DFT results

Task: estimate the SCAN result for HfGe in P-3m1.
Answer: average DOS within approximately ±0.2 eV of the Fermi level 0.570 states/eV per atom and average Fermi velocity 4.525 10⁵ m/s

Task: estimate the LDA result for ε-TiH2 in I4/mmm (-0.5% biaxial strain in the (110) plane).
Answer: average DOS within approximately ±0.2 eV of the Fermi level 0.416 states/eV per atom, average Fermi velocity 2.255 10⁵ m/s, strain energy per atom -0.111 meV/atom and mean in-plane normal stress in the tension-positive convention -0.336 GPa

Task: estimate the PBE result for orthorhombic CoPd2Ni3 in Amm2 (-1.2% biaxial strain in the (001) plane).
Answer: average DOS within approximately ±0.2 eV of the Fermi level 1.376 states/eV per atom, spin polarisation of the electronic states near the Fermi level -76.01 %, max. atomic spin moment m_s 1.909 μB, strain energy per atom 2.166 meV/atom and mean in-plane normal stress in the tension-positive convention -2.347 GPa

Task: estimate the PBEsol result for orthorhombic IrCo5 in Amm2 (at 6 GPa).
Answer: average DOS within approximately ±0.2 eV of the Fermi level 1.107 states/eV per atom, spin polarisation of the electronic states near the Fermi level -18.67 % and max. atomic spin moment m_s 1.798 μB

Q: What does AM05 give for L12 Ni3Fe in Pm-3m?
A: The average DOS within approximately ±0.2 eV of the Fermi level is 0.758 states/eV per atom, the average Fermi velocity is 2.858 10⁵ m/s, the spin polarisation of the electronic states near the Fermi level is -58.70 %, the G_VRH is 109.3 GPa, the E_VRH is 281.8 GPa and the elastic stiffness coefficient c11 is 312.9 GPa.
In the lab, Ni3Fe (Pm-3m) shows a C11 of 250.8 GPa (rectangular parallelepiped resonance).

Q: What does PBE give for FeB-type HfSi?
A: The average DOS within approximately ±0.2 eV of the Fermi level is 0.222 states/eV per atom.

Q: What does optB88-vdW give for orthorhombic CsTiOSe in Pmm2?
A: The average DOS within approximately ±0.2 eV of the Fermi level is 0.534 states/eV per atom, the average Fermi velocity is 2.173 10⁵ m/s, the spin polarisation of the electronic states near the Fermi level is 58.37 % and the max. atomic spin moment m_s is 0.696 μB.

Task: estimate the PBE result for cubic AuCu2Pt in F-43m.
Answer: average DOS within approximately ±0.2 eV of the Fermi level 0.355 states/eV per atom and average Fermi velocity 7.614 10⁵ m/s

Task: estimate the PBE+D3(BJ) result for ScBP2 in P-3m1 (-1.5% uniaxial strain along [0001]).
Answer: average DOS within approximately ±0.2 eV of the Fermi level 0.455 states/eV per atom, strain energy per atom 2.649 meV/atom and uniaxial normal stress (compression negative) -4.221 GPa

Task: estimate the LAK result for orthorhombic HfSiC2 in Pmm2.
Answer: average DOS within approximately ±0.2 eV of the Fermi level 0.313 states/eV per atom and average Fermi velocity 6.562 10⁵ m/s

Q: What does PW91 give for L12 Pd3Au in Pm-3m (+2% biaxial strain in the (110) plane)?
A: The average DOS within approximately ±0.2 eV of the Fermi level is 1.336 states/eV per atom.

Task: estimate the PBE result for cubic MnFeNi6 in Fm-3m.
Answer: average DOS within approximately ±0.2 eV of the Fermi level 0.739 states/eV per atom, spin polarisation of the electronic states near the Fermi level -39.11 %, G_VRH 98.22 GPa, E_VRH 250.9 GPa, elastic stiffness coefficient c11 269.6 GPa and elastic stiffness coefficient c12 146.7 GPa

Q: What does PBEsol give for orthorhombic Ge2Si5C in Pmm2 (+1.8% shear strain between [010] and [001])?
A: The average DOS within approximately ±0.2 eV of the Fermi level is 0.053 states/eV per atom, the strain energy per atom is 1.431 meV/atom and the shear stress component is 1.412 GPa.

Task: estimate the PBEsol result for tetragonal HfVS4 in I-4m2 (at 5 GPa).
Answer: average DOS within approximately ±0.2 eV of the Fermi level 0.480 states/eV per atom, spin polarisation of the electronic states near the Fermi level 19.84 % and max. atomic spin moment m_s 0.424 μB

Q: What does r2SCAN give for trigonal SnSeTe in P3m1?
A: The average DOS within approximately ±0.2 eV of the Fermi level is 0.448 states/eV per atom.

Q: What does LDA give for GaAlNSb in P3m1 (on the lattice of GaAlNAs)?
A: The average DOS within approximately ±0.2 eV of the Fermi level is 0.322 states/eV per atom and the average Fermi velocity is 5.285 10⁵ m/s.

Q: What does TPSS give for L12 FePd3?
A: The average DOS within approximately ±0.2 eV of the Fermi level is 0.833 states/eV per atom, the average Fermi velocity is 3.218 10⁵ m/s, the spin polarisation of the electronic states near the Fermi level is -48.10 % and the max. atomic spin moment m_s is 3.273 μB.
Experiment gives FePd3 (Pm-3m) an ordered moment of 2.73 μB (Cu3Au type, for Fe, 300 K, neutron diffraction and magnetization).

Q: What does LDA give for hexagonal TiMoTe4 in P-6m2 (+1.5% shear strain between [11-20] and [0001])?
A: The average DOS within approximately ±0.2 eV of the Fermi level is 0.359 states/eV per atom, the strain energy per atom is 0.342 meV/atom and the shear stress component is 0.288 GPa.

Task: estimate the PBEsol result for CsCl-type LiHg in Pm-3m.
Answer: average DOS within approximately ±0.2 eV of the Fermi level 0.297 states/eV per atom and average Fermi velocity 11.85 10⁵ m/s

Task: estimate the PBE result for PdTe2 in P-3m1.
Answer: average DOS within approximately ±0.2 eV of the Fermi level 0.476 states/eV per atom and average Fermi velocity 6.124 10⁵ m/s

Q: What does LDA give for cubic BaPbSO6 in F-43m?
A: The average DOS within approximately ±0.2 eV of the Fermi level is 1.213 states/eV per atom, the G_VRH is 35.59 GPa, the E_VRH is 96.61 GPa, the elastic stiffness coefficient c11 is 214.1 GPa, the elastic stiffness coefficient c12 is 62.23 GPa and the elastic stiffness coefficient c44 is 20.24 GPa.

Q: What does LDA give for rock-salt CdTe?
A: The average DOS within approximately ±0.2 eV of the Fermi level is 0.445 states/eV per atom and the average Fermi velocity is 6.109 10⁵ m/s.

Task: estimate the BLYP result for tetragonal KCuMoN2 in P-4m2 (-1% uniaxial strain along [100]).
Answer: average DOS within approximately ±0.2 eV of the Fermi level 0.566 states/eV per atom

Task: estimate the PBE result for orthorhombic ScNbH2 in Pmmm (+3.6% biaxial strain in the (100) plane, other dimensions held).
Answer: average DOS within approximately ±0.2 eV of the Fermi level 0.472 states/eV per atom, strain energy per atom 24.52 meV/atom and mean in-plane normal stress in the tension-positive convention 8.960 GPa